Simulation summary

Within DFT (LDA), FeRh4Si2 (R-3m, rhombohedral) is found to have a DOS near E_F (about ±0.2 eV) of 0.541 states/eV per atom, a DOS spin polarization near E_F of -24.54 % and a largest on-site spin moment of 2.833 μ_B.
Within MACE-MPA-0 (machine-learned potential), Re3Si (Pm-3n, cubic) (remark: without LO-TO splitting) is found to have a highest optical phonon frequency at Γ of 320 1/cm.
H-phase Ti2AlC (+3% (10-10) biaxial strain) was studied in PBEsol+DMFT, where its largest paramagnetic-state d-shell local moment at long times equals 0.057 μ_B, its largest unscreened (instantaneous) d-shell local moment equals 1.553 μ_B and its m*/m_band equals 1.108.
Within r²SCAN+rVV10, Ni2Se3 (P21/m) is found to have a DOS near E_F (about ±0.2 eV) of 0.688 states/eV per atom.
Experiment gives CaTiO3 (Pnma) a shear modulus of 104 GPa (perovskite, isotropic aggregate value), a Poisson's ratio of 0.25 (perovskite), a longitudinal speed of sound of 8.84 km/s (perovskite, isotropic aggregate value), a transverse speed of sound of 5.07 km/s (perovskite, isotropic aggregate value) and a Debye temperature of 750 K (perovskite, from elastic constants, from room-temperature mean sound velocity). Within MACE-MPA-0+D3(BJ) (machine-learned potential), orthorhombic CaTiO3 is found to have a VRH shear modulus G of 103.5 GPa, a VRH Young's modulus of 261.6 GPa, a Poisson's ratio (Voigt–Reuss–Hill average) of 0.264, a speed of sound (longitudinal, polycrystalline) of 8.950 km s⁻¹, a polycrystalline shear wave velocity of 5.071 km s⁻¹ and a θ_D from the mean sound velocity of 750.0 K.
Within DFT-PBEsol, BaCuO2 (Cmmm, orthorhombic) (+1.6% [010] uniaxial strain) is found to have an E_strain of 2.553 meV per atom and a uniaxial stress (tension positive) of 3.412 GPa.
Within OFR2, Fe4IrCuGe2 (P-4m2, tetragonal) is found to have a net magnetic moment μ of 1.12 μ_B/atom.
In experiments on C6H4N2Se (P21/c) at ambient pressure, the volume is 12.63 Å³/atom (291 K, diffraction). Within r²SCAN+rVV10, C6H4N2Se (P21/c, monoclinic) (under an applied pressure of 6 GPa) is found to have a volume of 9.4 A^3/atom.